Ir15Al4 (P4/mmm)
functional: DFT-PBEsol
atomic volume: 14 Å³/atom

IGZO (Imma)
functional: DFT-PBE
atomic volume: 12 Å³/atom

Ni8CoFe3 (P2/m), +3% biaxial strain in the (010) plane
functional: MEAM (force field)
atomic volume: 12 Å³/atom

PbSi5C6 (P3m1), -1.2% biaxial strain in the (0001) plane
functional: GFN1-xTB (tight binding)
atomic volume: 12 Å³/atom

Sb4S3Te3 (Immm), at 2 GPa
functional: DFT-PBEsol
atomic volume: 26 Å³/atom

Ta (Im-3m)
functional: SCAN
atomic volume: 18 Å³/atom
measured: volume = 18.01 Å³/atom (diffraction)

SnSi3 (P3m1)
functional: PET-OMat-S (machine-learned potential)
atomic volume: 24 Å³/atom

In2GaAlAs4 (R3m)
functional: DFT (LDA)
atomic volume: 25 Å³/atom

ReBaO3 (P6_3mc), +2% biaxial strain in the (0001) plane
functional: PET-OMAD-S (machine-learned potential)
atomic volume: 16 Å³/atom

Zr2SrBaO6 (Pmm2), -1.5% uniaxial strain along [001]
functional: DFT-PBEsol
atomic volume: 14 Å³/atom

Ga4Te2SeS (P3m1), +2.4% biaxial strain in the (0001) plane
functional: PBE+D3(BJ)
atomic volume: 27 Å³/atom

Ti5SiN8 (F-43m), +2% biaxial strain in the (001) plane
functional: DFT-PBE
atomic volume: 11 Å³/atom

GeSiO4 (P2_1), +0.5% uniaxial strain along [100]
functional: MACE-MPA-0+D3(BJ) (machine-learned potential)
atomic volume: 16 Å³/atom

ScCuCs2Cl6 (P-3m1), -1% biaxial strain in the (11-20) plane
functional: DFT-PBEsol
atomic volume: 26 Å³/atom

CdY (Pm-3m)
functional: DFT-r2SCAN
atomic volume: 26 Å³/atom
measured: volume = 25.72 Å³/atom (diffraction)

Rh9EuGe4 (I4/mcm)
functional: PBE+U
atomic volume: 16 Å³/atom

thorium monoarsenide (Pm-3m)
functional: r2SCAN+D3(BJ)-ATM
atomic volume: 24 Å³/atom
measured: ThAs (Fm-3m): volume = 26.62 Å³/atom (diffraction)

Ga4TeSe3 (P3m1), at 2 GPa
functional: PET-OMat-S+D3(BJ) (machine-learned potential)
atomic volume: 24 Å³/atom

Ga2InN3 (Cm), -2% biaxial strain in the (100) plane
functional: PET-OMAD-S+D3(BJ) (machine-learned potential)
atomic volume: 12 Å³/atom

3C-elemental silver
functional: PET-OMat-S (machine-learned potential)
atomic volume: 18 Å³/atom
measured: volume = 17.06 Å³/atom (diffraction)

VTaO4 (Cmmm), +2.4% uniaxial strain along [001]
functional: DFT-PBE
atomic volume: 11 Å³/atom

AlRbSiO4 (P6_3)
functional: DFT-PBE
atomic volume: 16 Å³/atom

SnMgO2 (P4mm), at 2 GPa
functional: MACE-MPA-0+D3(BJ) (machine-learned potential)
atomic volume: 16 Å³/atom

W3ReS8 (Pmm2), -2.4% uniaxial strain along [001]
functional: r2SCAN+D3(BJ)-ATM
atomic volume: 18 Å³/atom